formula & symmetry & case & experiment & method & remark & average volume per atom [Å3/atom] \\
\hline
PtTaS$_2$Se$_2$ & C2/m & - & - & rev-vdW-DF2 & - & 21.8 \\
B1 CdS & - & - & CdS (F-43m): volume 24.81 Å³/atom (diffraction) & LDA & - & 19.0 \\
AlCuPt & Imma & - & - & PBEsol & - & 14.4 \\
Sn$_3$Cu$_2$Ag$_{10}$Sb & Pm & uniaxial strain ε = +0.8% along [010] & - & PBE & - & 18.7 \\
MoTa$_2$Si$_6$ & I4/mmm & - & - & r2SCAN & - & 14.1 \\
Sn$_2$InAg$_5$ & Pmm2 & biaxially strained by +1.6% in the (010) plane & - & PET-OMAD-S (machine-learned potential) & - & 19.4 \\
ZrPbSc$_2$O$_6$ & Pmn2$_1$ & uniaxial strain ε = +1.5% along [100] & - & MACE-MPA-0 (machine-learned potential) & - & 13.0 \\
rock-salt ScN & Fm$\bar{3}$m & - & volume 10.94 Å³/atom (diffraction) & r2SCAN+SOC & - & 11.4 \\
NbP & I4$_1$md & biaxially strained by +3% in the (110) plane & - & PBEsol & - & 16.4 \\
MoNbS$_4$ & P2/m & at p = 1 GPa & - & GFN1-xTB (tight binding) & - & 15.9 \\
NiSi$_2$ & Fm$\bar{3}$m & - & volume 13.17 Å³/atom (diffraction) & r2SCAN & - & 13.0 \\
B1 SnC & - & - & - & PBE & - & 13.9 \\
beta-CoAl & - & - & - & PBEsol & - & 11.2 \\
WSnSe$_4$ & P2/m & - & - & rev-vdW-DF2 & - & 24.0 \\
Ir$_4$HfSc & F$\bar{4}$3m & - & - & PBEsol & - & 16.3 \\
Al$_7$PtTi$_4$ & Pmmm & - & - & PET-OMat-S (machine-learned potential) & - & 15.8 \\
FeCoB2 & Imma & - & - & PBEsol & - & 7.7 \\
cubic CdKF$_3$ & Pm$\bar{3}$m & - & CdKF3 (Pnma): volume 16.13 Å³/atom (diffraction) & PBE & - & 17.8 \\
MnP-type NiGe & - & biaxially strained by -2% in the (001) plane & unstrained NiGe (Pnma): volume 13.40 Å³/atom (diffraction) & PBEsol & - & 12.9 \\
TiZrSiGe & Pm & uniaxial strain ε = -1.6% along [010] & - & PBEsol & - & 16.4 \\
In3Al2As5 & Cm & +1.5% biaxial strain in the (001) plane & - & r2SCAN & - & 26.5 \\
Al$_2$GaInO$_6$ & R3 & at p = 7.5 GPa & - & WC & - & 9.6 \\
NaLiI6O16 & P-4 & -0.8% biaxial strain in the (100) plane & - & PBE & doubtful: the cells may differ in a second way, such as a distortion that only some of them made, so their differences needn't come from the stated change & 16.5 \\
Ge2Bi2Te5 & R3m & +2.25% biaxial strain in the (0001) plane & - & LDA & - & 31.0 \\